Calculated properties

## Li$_{3}$YS$_{3}$ (R-3)
HSE06 with independent particles, at long wavelengths results
HSE06 independent-particle birefringence in the long-wavelength limit: 0.016
HSE06 independent-particle refractive index in the long-wavelength limit: 2.09

## Sc$_{2}$InS$_{4}$ (Fd-3m)
Boltzmann equation in r²SCAN results
remark: without scattering by electrons; metallic, and in good metals electrons carry most of the heat; the lattice part leaves out scattering by electrons, so may be too high
ratio of maximum to minimum directional lattice thermal conductivity at room temperature from the Boltzmann transport equation with the r2SCAN functional: 1.00
lattice thermal conductivity along the least conductive direction at room temperature (r2SCAN): 3.68 W m⁻¹ K⁻¹
average κ$_{L}$ at room temperature (BTE, r2SCAN): 3.68 W m⁻¹ K⁻¹

## Mg$_{3}$TeO$_{6}$ (R-3)
G₀W₀@r²SCAN, with spin-orbit coupling where it matters, averaged at 300 K, over all directions results
G₀W₀ mean hole effective mass m$_{h}$*: 5.89 m0

## BaBi$_{2}$Nb$_{2}$O$_{9}$ (Fmm2)
HSE results
computed band gap E$_{g}$: 3.8 eV
lab value: BaBi2Nb2O9 (I4/mmm): band gap 3.3 eV (powder, UV-visible absorption edge)

## AgHf$_{4}$N$_{3}$ (R-3m), temperature: 300, mass of: N, mass: 56.0
Boltzmann equation in the hybrid HSE06, with N's mass set to 56 results
remark: without scattering by electrons; metallic, and in good metals electrons carry most of the heat; the lattice part leaves out scattering by electrons, so may be too high
average lattice thermal conductivity at room temperature from the Boltzmann transport equation (HSE06, mass of one element changed): 5.11 W m⁻¹ K⁻¹
largest principal value of the HSE06 BTE lattice thermal conductivity tensor at room temperature after mass substitution on one element: 6.51 W m⁻¹ K⁻¹
phonon thermal conductivity κ$_{ph}$ in the lowest-κ direction at room temperature, from the Boltzmann equation with the HSE06 hybrid functional and a modified mass for one element: 2.32 W m⁻¹ K⁻¹
κ$_{L}$,max/κ$_{L}$,min at room temperature (HSE06 phonon BTE, mass of one element altered): 2.81
average isotopically pure lattice thermal conductivity at room temperature (BTE, HSE06, atomic mass of one element changed): 5.16 W m⁻¹ K⁻¹
lattice thermal conductivity along the a axis at room temperature from the Boltzmann transport equation using HSE06, with the mass of one element altered: 6.51 W m⁻¹ K⁻¹

## InGeO$_{3}$ (P-31m)
r²SCAN's bands fitted to HSE06's (with spin-orbit coupling) results
bandgap of the input band structure (HSE06 with SOC): 2.72 eV

## CsTlMnCl4 (P21/m)
r²SCAN+U+rVV10 results
maximum local magnetic moment: 4.28 μ_B
μ_0M_s: 0.00 T
energy advantage of parallel spin alignment over the best alternative arrangement: -1 meV per magnetic atom

## K$_{2}$Na$_{3}$SiP$_{3}$ (Pnma)
BSE on r²SCAN results
phosphorus K-edge XANES linear dichroic signal: 0.27 Mb
BSE core-exciton binding energy of the first P K-edge peak: -0.1 eV

## hexagonal WC (P-6m2)
r²SCAN results
majority-minus-minority spin polarisation of the current: 0.00 %
ħω_p (minimum over directions): 3.15 eV
largest principal value of the plasma frequency tensor: 3.16 eV
resistivity × mean free path (ρλ): 28.1 10⁻¹⁶ Ω m²
ρ × λ (best axis): 26.8 10⁻¹⁶ Ω m²
ρ$_{0λ}$ along the worst transport axis: 31.2 10⁻¹⁶ Ω m²

## V$_{2}$Fe$_{3}$Si (I4$_{1}$/amd)
r²SCAN results
maximum local magnetic moment: 2.58 μ_B
μ_0M_s: 0.94 T
magnitude of the spin polarization at the Fermi level: 5 %
energy advantage of parallel spin alignment over the best alternative arrangement: 53 meV per magnetic atom

## NiZnGa (P4$_{2}$/mmc)
PBEsol with the coupling to phonons results
Sommerfeld coefficient: 3.40 mJ/(mol K²)

## tetragonal TlInTe$_{2}$, (110) face
r²SCAN results
ionization energy: 4.7 eV

## PdAg2S (Cmcm)
HSE results
E$_{f}$: -0.2 eV atom⁻¹

## CF$_{4}$ phase II, (110) face
r²SCAN+rVV10 results
surface energy per unit area: 0.1 J/m^2

## calcite-type ScBO$_{3}$
r²SCANh results
E$_{f}$: -3.3 eV atom⁻¹

## Ta$_{2}$NiB$_{2}$ (Immm)
r²SCAN results
total magnetic moment per atom: 0.0 μB/atom

## Cu5FeO8 (F-43m)
r²SCAN+U results
r2SCAN+U BTE phonon MFP at 50% thermal conductivity accumulation at room temperature: 114.9 nm
r2SCAN+U BTE 4ph share of heat-carrying phonon scattering at room temperature: 4.0 %

## Sm-type Tm
rev-vdW-DF2 results
atomic volume: 29 Å3/atom
lab value: Tm (P63/mmc): volume 30.10 Å³/atom (diffraction)

## ZrTiPd (Amm2), (010) face
r²SCAN results
surface energy per unit area: 1.9 J/m^2

## YSc$_{2}$Zn (Pnma), gap: HSE06, wavelength: 365, period: 100, width: 30, height: 150
r²SCAN, with independent particles results
n$_{film}$(365 nm): 1.84
film extinction coefficient at 365 nm: 2.11

## Ba$_{5}$In$_{4}$Te$_{4}$S$_{7}$ (Imm2)
HSE06, with r²SCAN's spin-orbit correction results
computed photodiode band gap: 1.98 eV

## InVO$_{4}$ (Cmcm)
r²SCAN+rVV10 results
crystallographic density D$_{x}$: 4.77 g/cm^3
energy above the convex hull of competing phases: -55 meV/atom
cohesive energy (E$_{coh}$): 5.48 eV atom⁻¹
lab value: InVO4 (phase not stated): density 4.61 g/cm³ (crystalline phase)

## WSi (P213), (201) surface
r²SCAN results
surface energy per unit area: 2.5 J/m^2

## In$_{4}$Te$_{3}$ (Pnnm)
r²SCAN results
atomic volume: 33 Å3/atom
lab value: volume 31.62 Å³/atom (diffraction)

## C$_{2}$Cl$_{4}$F$_{2}$ (C2/m)
r²SCAN+D4 results
atomic volume: 20 Å3/atom

## Y8TiN6 (R-3)
r²SCAN results
bulk modulus B$_{0}$: 98 GPa

## K$_{2}$VS$_{2}$F (P2/m)
r²SCAN results
maximum local magnetic moment: 1.40 μ_B
μ_0M_s: 0.00 T
energy advantage of parallel spin alignment over the best alternative arrangement: -57 meV per magnetic atom

## MgHgTe$_{2}$ (I-42d), wavelength: 10600
at 10600 nm, r²SCAN carried to HSE06's gap by Miller's rule results
largest effective nonlinear optical coefficient d$_{eff}$ under phase matching at 10600 nm: 51.08 pm/V
phase-matched figure of merit d_eff²/n³ at 10600 nm: 140.83 pm²/V²
orientationally averaged second-order non-linear coefficient d for a 10600 nm pump: 55.51 pm/V
maximum second-order NLO coefficient d with the second harmonic co-polarized with the 10600 nm pump: 75.84 pm/V

## SbCl$_{3}$F$_{2}$ (I-4)
HSE results
HSE06 conduction-band complexity factor: 1
smallest principal electron effective mass (HSE06): 0.53 m0
HSE06 electron effective mass along the heaviest direction: 1.00 m0
smallest HSE06 direct gap between the first and second conduction bands near the band edge: 0.99 eV
assured electron complexity factor (HSE06): 1
assured HSE06 electron DOS effective mass: 0.76 m0

## La2Be2O5 (C2/c)
r²SCAN with the gap of HSE06, with independent particles results
largest principal refractive index in the long-wavelength limit: 2.01
single-oscillator energy E$_{0}$: 10.6 eV

## Sr$_{2}$La$_{2}$Cr$_{3}$SbO$_{12}$ (C2/m)
HSE results
computed minimum direct band gap: 3.90 eV

## D03 Fe$_{3}$Si
r²SCAN results
atomic volume: 11 Å3/atom
lab value: volume 11.24 Å³/atom (diffraction)